cubic ZrO2 [Fm-3m] by BLYP => V/N 11.5 Å³/atom; vs observed: volume = 10.99 Å³/atom (diffraction)
cyanospinel potassium tetracyanocadmate by MS2 => formation energy from the elements -0.04 eV atom⁻¹
YAuGe [No. 186] by revPBE => formation energy from the elements -0.83 eV atom⁻¹
rock-salt silver chloride by r2SCAN => compression modulus 51 GPa; vs observed: bulk modulus = 43.9 GPa
lutetium [No. 194] by LAK => V/N 30.6 Å³/atom; vs observed: volume = 29.69 Å³/atom (diffraction)
europium titanate [No. 221] by PBEsol => V/N 11.7 Å³/atom; vs observed: volume = 11.91 Å³/atom (diffraction)
CsBiGeS4 [No. 14], geometry optimized at the r²SCAN+rVV10 level by HSE06 => theoretical bandgap 2.58 eV; vs observed: CsBiGeS4 (monoclinic): band gap = 2.28 eV
orthorhombic LaGaO3 [Pnma] by r2SCAN => V/N 11.8 Å³/atom; vs observed: volume = 11.78 Å³/atom (diffraction)